Simulation summary

r²SCAN predicts that Ni3RuFeCa [No. 191] (2/2 superlattice) has a net magnetic moment μ of 1.07 Bohr magnetons per atom.
Measurements on NpAl2 (Fd-3m) find a saturation moment per atom of 0.4033 μB (bulk magnetization). r2SCAN-L gives NpAl2 [P6/mmm] a net magnetic moment μ of 1.21 Bohr magnetons per atom.